- tetragonal TiPrGe (space group P4/nmm), +2.4% biaxial strain in (100), no Poisson relaxation: DFT (PBEsol) (remark: doubtful: the cells may be in different spin or electronic states, so their differences needn't come from the stated change) net magnetization 0.96 Bohr magnetons per atom
- SrCa3Rh2Ag2N2 (space group Fmmm): SevenNet-0 (machine-learned potential) Hill-averaged shear modulus GH 21.34 GPa, VRH Young's modulus 56.49 GPa, ν (Hill average) 0.323, vL (polycrystal) 3.998 km s⁻¹, transverse elastic wave velocity in the polycrystal 2.043 km s⁻¹, Debye temperature (elastic) 245.6 K
- MgAu5Ag2 (space group I4/mmm): DFT (r2SCAN) incompressibility 128 GPa
- tetragonal AlWNb₂ (space group P4/mmm): optPBE-vdW DOS within ~0.2 eV of EF 0.774 states/eV per atom, mean magnitude of the group velocity on the Fermi surface 3.126 10⁵ m/s, Hill-averaged shear modulus GH 70.33 GPa, VRH Young's modulus 186.4 GPa, single-crystal elastic constant C11 247.3 GPa, single-crystal elastic constant C12 155.0 GPa
- rhombohedral ZrVCN (space group R3m): optB88-vdW V/N 10.8 Å³ per atom
- dimorphite (As₄S₃) (space group Pnma): r2SCAN+D3(BJ) mh* (harmonic average over directions) 2.329 m₀
- tetragonal Pt₃CoFe₄ (space group P4/mmm): BEEF-vdW (remark: doubtful: it includes the strain energy of another functional's geometry) formation enthalpy -0.14 eV per atom
- triclinic Al₂Cu₂ZnTe₆ (space group P1): PET-OMat-S (machine-learned potential) V/N 29.3 Å³ per atom
- orthorhombic Mn₃V₂Ti₃ (space group Immm): MACE-MPA-0 (machine-learned potential) (remark: without LO-TO splitting) highest phonon wavenumber at q = 0 (without LO–TO splitting) 277 cm-1
- orthorhombic Ni₄PtMn (space group Cmmm): PET-OMat-S (machine-learned potential) minimum optical phonon frequency ω_min at the Γ point (imaginary modes negative) 135.0 cm-1
- WZ AlAs, uniaxially strained by -1% along [0001]: PET-MAD-S 1.6 (machine-learned potential) V/N 22.8 Å³ per atom; vs expt.: unstrained AlAs (F-43m): volume = 22.67 Å³/atom (diffraction)
- orthorhombic AlCuAgNi (space group Pmmm), +1% (001) biaxial strain: DFT (r2SCAN) V/N 13.3 Å³ per atom
- orthorhombic In₆PSb₅ (space group Pmmm): DFT (r2SCAN) (remark: doubtful) power reflection coefficient at 589 nm 69.71 %, RI at 589 nm 3.047, extinction coefficient at 589 nm 4.884, extinction coefficient at 193 nm 2.090
- tetragonal In₂PdMg₅ (space group I4/mmm), +1% (001) biaxial strain: optB88-vdW (remark: doubtful) DOS within ~0.2 eV of EF 0.330 states/eV per atom
- orthorhombic NaAuS (space group Cmcm): hybrid DFT (HSE06) calculated Eg^dir 3.215 eV
- In6GaAs7 (space group R3), on the lattice of In6GaP7: DFT (r2SCAN) calculated Eg^dir 0.770 eV
- Cs2UO2Cl4 (space group C2/m), +4.5% biaxial strain in the (010) plane, other dimensions held: hybrid DFT (HSE06) calculated Eg^dir 4.263 eV
- trigonal Zn₅CdSe₄Te₂ (space group P31m), +1.6% (0001) biaxial strain: PBEsol0 calculated Eg^dir 2.286 eV
- double perovskite TaLa₂NaO₆: optB88-vdW calculated bandgap 3.98 eV
- tetragonal Nb₆W (space group I4/mmm): DFT (PBEsol) V/N 17.1 Å³ per atom
- monoclinic C₂₀H₈N₂S₄ (space group P2₁), 3 GPa: PET-OMAD-S+D3(BJ) (machine-learned potential) V/N 9.8 Å³ per atom; vs expt.: C20H8N2S4 (P21) at ambient pressure: volume = 12.16 Å³/atom (298 K, diffraction)
- rhombohedral Ni₅Fe₃ (space group R3̄m), +1.6% biaxial strain in (0001), no Poisson relaxation: DFT (r2SCAN) DOS within ~0.2 eV of EF 0.893 states/eV per atom, spin polarization around the Fermi energy -68.71 %, highest spin moment of any atom 2.972 μ_B, strain-induced change in total energy 8.026 meV per atom, mean in-plane normal stress in the tension-positive convention 6.940 GPa
- tetragonal MoTa₃C₄ (space group I4/mmm): DFT (PBEsol) V/N 10.8 Å³ per atom
- triclinic CH₆N₃O₄Re (space group P1̄), 6 GPa: r2SCAN+D3(BJ) strong-absorption onset (α = 10 μm⁻¹) 4.415 eV, power reflection coefficient at 589 nm 12.32 %, RI at 589 nm 2.082, extinction coefficient at 589 nm 0.000, RI at 193 nm 2.063, extinction coefficient at 193 nm 0.591